Compound	Space group	System	Functional	Remark	Result	measured
rhombohedral Sc4Ag2PdAl	R-3m, no. 166	-	r2SCAN meta-GGA	-	calculated density 5.684 g/cm3; mean distance to the closest neighbouring atom 2.860 Å; a-axis length 4.785 Å; c 23.38 Å; average distance from the Pd site to its 8 nearest neighbors 2.878 Å	-
monoclinic CoNi2Se4	C2/m, no. 12	+0.5% biaxial strain parallel to (010)	r2SCAN meta-GGA	-	a-axis length 11.94 Å; lattice parameter b 3.555 Å; c 6.149 Å; calculated density 7.138 g/cm3; mean distance to the closest neighbouring atom 2.388 Å; shortest Co–neighbor distance in the first coordination shell 2.419 Å	-
tetragonal CrHfF6	I4/mmm, no. 139	ferromagnetically ordered	PBEsol+SOC	-	net magnetization 0.50 μB/atom	-
orthorhombic CaLaIrZn	Amm2, no. 38	uniaxially strained by -2.25% along [001], zero transverse strain	HSEsol+SOC	-	theoretical E_gap 0.00 eV	-
hexagonal LiZrPd2	P6_3/mmc, no. 194	-	vdW-DF-cx	-	volume 16.4 Å3/atom	-
rhombohedral LaRu2FeO6	R3, no. 146	+1.2% biaxial strain parallel to (0001)	r2SCAN meta-GGA	-	theoretical E_gap 0.00 eV	-
tetragonal In4SbSe3	I4/mmm, no. 139	-0.5% biaxial strain parallel to (001)	DFT-LDA	-	density of electronic states g(E) within roughly 0.2 eV on either side of the Fermi level 0.373 states/eV per atom	-
orthorhombic Ca4Ir2RuPtN4	Fmmm, no. 69	-	GGA-PBEsol	-	enthalpy of formation -0.69 eV per atom	-
monoclinic PdNiGe2	P2_1/m, no. 11	-	BEEF-vdW	-	volume 15.5 Å3/atom	-
tetragonal Cu3CS4	I-42m, no. 121	under uniaxial strain of -0.5% in the [001] direction	r2SCAN meta-GGA	-	mean transverse strain ε_trans 0.190 %	-
In2Cu2Hf2Se5S	Pm	+3% uniaxial strain along [100], other dimensions held	HSE06 hybrid DFT	-	theoretical E_gap 1.07 eV	-
rhombohedral LiYbSe2	R-3m, no. 166	at the lattice parameters of LiYbS2	r2SCAN meta-GGA	-	electron effective mass 0.34 m_0	-
cubic Fe3As	Pm-3n, no. 223	-	HSE06 hybrid DFT	-	net magnetization 2.26 μB/atom	-
trigonal ordered Sc0.5In0.5N	P3m1, no. 156	uniaxially strained by -3.6% along [0001], zero transverse strain	r2SCAN meta-GGA	-	mean distance to the closest neighbouring atom 2.108 Å; shortest N–neighbor distance in the first coordination shell 2.071 Å; first-shell N bond distance (max.) 2.228 Å	-
cubic AuRh7	Fm-3m, no. 225	under uniaxial strain of -2.4% in the [110] direction	r2SCAN+rVV10	-	theoretical E_gap 0.00 eV	-
orthorhombic Ba4AgAuO6	Cmcm, no. 63	15 GPa	PET-OMAD-S (machine-learned potential)	-	volume 15.4 Å3/atom	Ba4AgAuO6 (Cmcm) at ambient pressure: volume = 18.22 Å³/atom (diffraction)
hexagonal ordered La2In0.5Ga0.5N	P-6m2, no. 187	-	GGA-PBEsol	-	density of electronic states g(E) within roughly 0.2 eV on either side of the Fermi level 1.097 states/eV per atom; GH 14.48 GPa; Young's modulus (Voigt–Reuss–Hill average) 40.29 GPa; stiffness matrix element C11 78.74 GPa; stiffness matrix element C12 52.74 GPa; stiffness matrix element C13 48.82 GPa	-
SnW3S7Te	P3m1	-	HSE06+D3(BJ)	-	theoretical minimum direct energy gap 0.860 eV; hole conductivity effective mass (directional harmonic mean) 7.698 m_0	-
orthorhombic LaMn2SiN	Cmcm, no. 63	under uniaxial strain of +1.5% in the [100] direction	PBEsol+U	-	net magnetization 0.00 μB/atom	-
anatase-type zirconium dioxide	-	-	HSE06 hybrid DFT	-	theoretical minimum direct energy gap 5.825 eV; total energy with respect to the Pbcn structure -16.42 meV per atom	ZrO2 (monoclinic, P21/c): smallest direct gap = 5.3 eV (electron energy loss spectroscopy)
trigonal NaAlSe2	P-3m1, no. 164	-	GGA-PBEsol	without LO-TO splitting	maximum zone-center phonon frequency (no LO-TO splitting) 383 cm-1	-
Au7Cu2In2	C2/m	-	GGA-PBEsol	-	density of electronic states g(E) within roughly 0.4 eV on either side of the Fermi level 0.276 states/eV per atom	-
rhombohedral W4Mo3	R-3m, no. 166	-	r2SCAN meta-GGA	-	stiffness matrix element C33 477.0 GPa; stiffness matrix element C44 159.3 GPa; Poisson's ratio νH in the Hill approximation 0.289; longitudinal sound velocity vl (polycrystalline) 5.679 km s⁻¹; S-wave velocity of the polycrystalline material 3.091 km s⁻¹; Debye temperature from elastic wave velocities 409.2 K	-
tetragonal Na4WO5	I4, no. 79	-	RPA@r2SCAN	-	enthalpy of formation -2.13 eV per atom	-
orthorhombic Zr2PdSi2	Immm, no. 71	-	PET-OMat-S (machine-learned potential)	-	enthalpy of formation -0.95 eV per atom	-
cubic Co7Sn	Fm-3m, no. 225	under uniaxial strain of +0.8% in the [110] direction	GGA-PBEsol	-	net magnetization 1.22 μB/atom	-
HI3	P21/m	at 4.5 GPa	HSE06+D3	-	theoretical E_gap 0.95 eV	-
orthorhombic Hf2WNi4Ge4	Immm, no. 71	-	AM05	-	density of electronic states g(E) within roughly 0.4 eV on either side of the Fermi level 0.604 states/eV per atom	-
Mn2FeRh2CoAl2	P-4m2	-	PBEsol+DMFT	-	long-time d-shell moment in the paramagnet (maximum over sites) 3.367 μ_B; largest instantaneous d-shell magnetic moment 3.572 μ_B	-
cubic krypton (Kr)	Fm-3m, no. 225	+2% biaxial strain parallel to (111)	HSE06+D3	-	volume 56.2 Å3/atom	-
monoclinic Bi2AsSe2	C2/m, no. 12	at the lattice parameters of Sb2AsSe2	r2SCAN+D3(BJ)	-	mean distance to the closest neighbouring atom 2.659 Å; average distance from the Bi site to its first coordination shell 2.839 Å	-
monoclinic C10H10Br6IN2P	C2/m, no. 12	-	vdW-DF3-opt2	-	theoretical E_gap 0.68 eV	-